Calculated properties

compound; space group; case; functional; remark; result; experiment
quartz-type germanium oxide; -; Al_{Ge}–P_{Ge} complex, charge +1, spin 1/2, about C1 symmetry, nucleus: O with 1 Al at 1.69 Å and 1 Ge at 1.72 Å, 2.73 Å from the atom with the most spin; HSE06; HSE06, which gave the structure, may spread the hole too far; Np↑ − Np↓ in the atom's PAW sphere 0.050 electrons; -
amorphous In-Zn oxide (In:Zn = 2:1); -; O atom (bonded to 2 In and 1 Zn at 1.99 to 2.18 Å), defect-free, quenched sample 8; r2SCAN; "such values missed their lab check; a learned potential made the glass"; "NQCC C_Q for ¹⁷O 3.06 MHz; EFG asymmetry parameter η 0.84"; -
non-crystalline In–Ga–Zn oxide with [In]:[Ga]:[Zn] = 1:3:6; -; "Zn atom (bonded to 4 O; 2.28 Å from the defect) at interstitial H (charge -1; as a hydroxyl; nearest metals Zn at 2.3 Å, Zn at 2.3 Å, Zn at 2.6 Å, Zn at 2.7 Å and In at 2.8 Å)"; LAK on r2SCAN geometries; "such values missed their lab check; a learned potential made the glass; metals trap two of the electrons, and in HSE06 such forms are almost never as stable as charge +1"; QCC C_Q for Zn-67 24.2 MHz; -
Ni3Sn4; C2/m; -; PBEsol; -; "unit-cell edge length a 12.1147 angstrom; cell parameter along the b axis 4.0329 angstrom; lattice parameter c 5.1883 angstrom"; a = 12.214, b = 4.06, c = 5.219 Å (diffraction, on the paper's own axes)
diamond cubic Si; Fd-3m; Al on Si's site next to interstitial C, net spin 1 μB at charge 0 and 0 μB at charge -1, in a metastable form at charge 0; HISS; "from an extrapolated curve; such barriers missed their lab check, and real ones can be far lower"; ΔEb for hole capture, q = -1 (classical, from potential energy curves along the configuration coordinate) 1.45 eV; -
2H-molybdenum(IV) sulfide; No. 194; N_{S}–W_{Mo} complex, 2H polytype, at the measured lattice, charge 0, Cs symmetry, local vibrational mode: the 3rd highest of 3; r2SCAN; -; "harmonic frequency 552 cm-1; localised-mode wavenumber in the harmonic approximation for ¹⁵N rather than ¹⁴N on the defect's N site 535 cm-1"; -
hexagonal hafnium diboride (HfB2); No. 191; Sn impurity, rich limits set by the pure elements or spontaneous vacancies, ignoring other compounds; r2SCAN; "not checked against measurements; may not be converged with the cell's size; this route is in doubt"; "equilibrium interstitial diffusion activation energy Q in the Hf-rich limit, measured from its lowest-energy site 10.66 eV; equilibrium interstitial diffusion activation energy Q in the B-rich limit, measured from its lowest-energy site 13.11 eV"; -
hydroxylated α-Al2O3(0001) termination with 15.3 μ-OH/nm²; -; "O atom (in a molecule with no bond to the surface; bonded to C; accepting 2 H bonds from O) of intact adsorbed butanal, coverage 0.73 per nm²"; PBEsol ΔSCF on r2SCAN+rVV10 geometries; less sure, as electrons probably drifted into a level that the hole pulls down; "BE(O 1s) relative to E_vac of the surface prior to adsorption (single-line experimental calibration) 536.70 eV; EB(O 1s) − EB(substrate O 1s) 2.36 eV"; -
outward hopping of atomic H at the Pt(111) facet; -; 2.1 H atoms/nm², from its most stable site 2.15 to 4.3 Å deep to that up to 2.15 Å deep; r2SCAN+rVV10 on rescaled rev-vdW-DF2 geometries; "not checked against measurements; not the effective barrier, as the route passes a lower minimum that would trap the atom"; ETS − EIS without zero-point energy 0.03 eV; -
zinc blende SiGe; No. 216; point defect Mn_{i}, an ordered alloy, charge +1, spin 2, about C3v symmetry, nucleus: Si with 4 Ge at 2.39 to 2.46 Å and 1 Mn at 2.52 Å, 2.52 Å from the atom with the most spin, mean of 3 alike; DD-PBE0 on HSE06 geometries; -; Voronoi spin population of the atom 0.044 electrons; -
ZrSi2; Cmcm; In on Si's site, the lowest of the inequivalent sites; r2SCAN; -; "In Bader charge -0.12 e; magnetic moment on the In atom 0 Bohr magnetons; V_rel 8.1 Å3; minimum In-Si distance 2.70 angstrom; minimum In-Zr distance 2.91 angstrom"; -
amorphous SiO2 surface with an OH density of 4.1 nm⁻²; -; etch step (*O)2Si(OH)2 + HF(g) + H2O(g) → (*O)SiF(OH)2 + *OH + H2O(g) (HF breaking the Si-O back bond, with H2O as the proton's relay), at a site where one Si atom starts bonded to O at 1.60, O at 1.63, O at 1.64, O at 1.64 Å, 1.45 nm² cell; rev-vdW-DF2//r2SCAN+rVV10; "not checked against measurements; one patch of a glass that a learned potential made; one site of one small amorphous model; the surface is metastable, as it has a lower form"; "E_coads of both molecules before reaction (negative if bound) -1.37 eV; energy of reaction between the separated reactants and the separated products -0.46 eV; ΔE_rxn (separated reactants → separated products, most favourable site found) -0.81 eV; ΔE_rxn (separated reactants → adsorbed products, before desorption) -1.07 eV"; -